## Ca2Co4B4ON [Cmmm]
DFT (PBEsol) results
remark: without LO-TO splitting
ω_max(Γ): 1202 cm^-1

## Au2ZnSiS4 [I-4]
DFT (PBEsol) results
remark: without LO-TO splitting
ω_max(Γ): 468 cm^-1

## RbK2TlCl4 [P2/m]
r2SCAN meta-GGA results
remark: without LO-TO splitting
ω_max(Γ): 150 cm^-1

## TaIr [P4/mmm]
optB88-vdW results
remark: without LO-TO splitting
ω_max(Γ): 171 cm^-1

## CaHgI2 [R-3m], +1.5% biaxial strain in the (11-20) plane
DFT (PBEsol) results
remark: without LO-TO splitting
ω_max(Γ): 213 cm^-1

## Heusler HfCo2Ga, -3% uniaxial strain along [111]
BEEF-vdW results
remark: without LO-TO splitting
ω_max(Γ): 239 cm^-1

## Ca2V2O7 [P-1], +1.5% uniaxial strain along [010]
DFT (PBEsol) results
remark: without LO-TO splitting
ω_max(Γ): 917 cm^-1

## Y3PbC [Pm-3m]
PET-OMAD-S (machine-learned potential) results
remark: without LO-TO splitting
ω_max(Γ): 390 cm^-1

## 2H-PbI2
r2SCAN+rVV10 results
remark: without LO-TO splitting
ω_max(Γ): 114 cm^-1
experiment: PbI2 (P-3m1): highest zone-centre phonon 93.97 cm⁻¹ (film, Raman spectroscopy)

## CaGa6 [P4/mmm]
DFT (PBEsol) results
remark: without LO-TO splitting
ω_max(Γ): 275 cm^-1

## HfTi3Al2 [P-3m1]
DFT (PBEsol) results
remark: without LO-TO splitting
ω_max(Γ): 349 cm^-1

## TiTaW2Si2 [Fmm2]
DFT (PBEsol) results
remark: without LO-TO splitting
ω_max(Γ): 471 cm^-1

## PbF2 [Fm-3m]
DFT (PBEsol) results
remark: without LO-TO splitting
ω_max(Γ): 251 cm^-1
experiment: highest zone-centre phonon 257 cm⁻¹ (300 K, Raman scattering)

## O1-NiO2 [P-3m1], +1.6% uniaxial strain along [1-100]
r2SCAN+D3(BJ) results
remark: without LO-TO splitting
ω_max(Γ): 675 cm^-1

## SnZnSe2 [R3m], at 4 GPa
PET-OMat-S+D3(BJ) (machine-learned potential) results
remark: without LO-TO splitting
ω_max(Γ): 250 cm^-1

## MgCd2ZnSSe3 [Pm]
r2SCAN meta-GGA results
remark: without LO-TO splitting
ω_max(Γ): 306 cm^-1

## ScIrGa2 [Cmcm], at 4.5 GPa
r2SCAN meta-GGA results
remark: without LO-TO splitting
ω_max(Γ): 247 cm^-1

## In2O3 [P63/mmc]
MACE-MPA-0 (machine-learned potential) results
remark: without LO-TO splitting
ω_max(Γ): 575 cm^-1
experiment: In2O3 (cubic bixbyite, Ia-3): highest zone-centre phonon 636.2 cm⁻¹ (single crystal, 10 K, Raman spectroscopy)

## MgAg2SiTe4 [I-42m], -3% biaxial strain in the (100) plane, other dimensions held
DFT (PBEsol) results
remark: without LO-TO splitting
ω_max(Γ): 365 cm^-1

## Rb3KS2 [P-4m2]
PET-OMat-S (machine-learned potential) results
remark: without LO-TO splitting
ω_max(Γ): 172 cm^-1

## VCr3B2 [Fmm2], +1.6% uniaxial strain along [001], other dimensions held
DFT (PBEsol) results
remark: without LO-TO splitting
ω_max(Γ): 677 cm^-1

## MgAuPd2 [P4/mmm]
r2SCAN meta-GGA results
remark: without LO-TO splitting
ω_max(Γ): 235 cm^-1

## Be2Sn2P3Sb [C2]
DFT (PBEsol) results
remark: without LO-TO splitting
ω_max(Γ): 578 cm^-1

## Cs2HgPbCl6 [Fm-3m]
DFT (PBEsol) results
remark: without LO-TO splitting
ω_max(Γ): 266 cm^-1

## RaSrBr4 [R-3m]
DFT (PBEsol) results
remark: without LO-TO splitting
ω_max(Γ): 117 cm^-1

## NaBaSF [P4/nmm]
PET-MAD-S 1.6 (machine-learned potential) results
remark: without LO-TO splitting
ω_max(Γ): 333 cm^-1

## MgPbSSe [P4/mmm], on the lattice of MgCdSSe
DFT (PBEsol) results
remark: without LO-TO splitting
ω_max(Γ): 253 cm^-1

## ScWN3 [P21/m]
DFT (PBEsol) results
remark: without LO-TO splitting
ω_max(Γ): 948 cm^-1

## BaAs3 [C2/m], +0.8% biaxial strain in the (001) plane
PET-OMAD-S (machine-learned potential) results
remark: without LO-TO splitting
ω_max(Γ): 238 cm^-1

## NaLiBe2P2 [P-3m1]
DFT (PBEsol) results
remark: without LO-TO splitting
ω_max(Γ): 673 cm^-1

## Au9CdIn2 [P-3m1]
r2SCAN meta-GGA results
remark: without LO-TO splitting
ω_max(Γ): 134 cm^-1

## NbNiPt [C2/c]
r2SCAN meta-GGA results
remark: without LO-TO splitting
ω_max(Γ): 275 cm^-1